Calculated properties

When Rb<sub>2</sub>GeS<sub>3</sub> in C2/m (-0.5% biaxial strain parallel to (100)) is calculated with PBEsol, the theoretical lowest direct band-gap energy E<sub>dir</sub> is 2.240 eV.

In the lab, Mg0.5Zn0.5O (alloy, P63mc) shows a band gap of 4.5 eV (film). When ordered Mg<sub>0.5</sub>Zn<sub>0.5</sub>O in P3m1 (+1.5% biaxial strain parallel to (0001)) is calculated with HSE06@PBE, the theoretical lowest direct band-gap energy E<sub>dir</sub> is 3.567 eV.

When berlinite (aluminium phosphate) (-1.6% biaxial strain parallel to (11-20)) is calculated with PBE0@PBE, the theoretical lowest direct band-gap energy E<sub>dir</sub> is 8.675 eV.

When aluminum monoxycarbide in P-6m2 is calculated with HSE06, the theoretical lowest direct band-gap energy E<sub>dir</sub> is 3.022 eV.

Measurements on ZnS (sphalerite, F-43m) find a band gap of 3.8 eV (p-type). When 10H-ZnS in P63mc is calculated with PBE0@PBE, the theoretical lowest direct band-gap energy E<sub>dir</sub> is 4.068 eV.

We ran HSE06@PBE on a nanosheet of WAsBr and found that its theoretical lowest direct band-gap energy E<sub>dir</sub> is 1.466 eV.

In the lab, Ba0.5Sr0.5TiO3 (alloy, Pm-3m) shows a smallest direct gap of 3.96 eV (film, optical transmittance). When ordered Ba<sub>0.5</sub>Sr<sub>0.5</sub>TiO<sub>3</sub> in P4/mmm (at 1.5 gigapascals) is calculated with HSEsol, the theoretical lowest direct band-gap energy E<sub>dir</sub> is 3.218 eV.

We ran PBE on ordered Hf<sub>0.4</sub>Zr<sub>0.6</sub>O<sub>2</sub> in C2/m and found that its theoretical lowest direct band-gap energy E<sub>dir</sub> is 3.737 eV.

When a nanosheet of phosphorus (both in-plane lattice constants changed by -0.8%) is calculated with PBE, the theoretical lowest direct band-gap energy E<sub>dir</sub> is 0.840 eV.

In the lab, AlSb (F-43m) shows a smallest direct gap of 2.3 eV (300 K). When B3 aluminum antimonide is calculated with PBEsol, the theoretical lowest direct band-gap energy E<sub>dir</sub> is 1.490 eV.

When AgGaTe2 (I-42d) is measured, the band gap is 1.32 eV (chalcopyrite, direct). We ran PBE0@PBE on chalcopyrite silver gallium telluride and found that its theoretical lowest direct band-gap energy E<sub>dir</sub> is 1.765 eV.

We ran WC on Li2VNbO6 in R3 and found that its theoretical lowest direct band-gap energy E<sub>dir</sub> is 2.701 eV.

We ran GW (G0W0@PBE) on tellurium trioxide in R-3c (-3% biaxial strain parallel to (0001)) and found that its theoretical lowest direct band-gap energy E<sub>dir</sub> is 2.862 eV.

As measured, MgTiO3 (R-3) has a band gap of 3.7 eV (298 K). When geikielite (magnesium metatitanate) is calculated with GW (G0W0@PBEsol), the theoretical lowest direct band-gap energy E<sub>dir</sub> is 5.805 eV.

When MgO (Fm-3m) at ambient pressure is measured, the band gap is 7.8 eV (direct). We ran HSE06 on rock-salt magnesia (at 10 gigapascals) and found that its theoretical lowest direct band-gap energy E<sub>dir</sub> is 7.089 eV.

We ran PBE+D3(BJ) on MgCd2HgTe4 in Cm (-2.4% uniaxial strain along [001]) and found that its theoretical lowest direct band-gap energy E<sub>dir</sub> is 0.689 eV.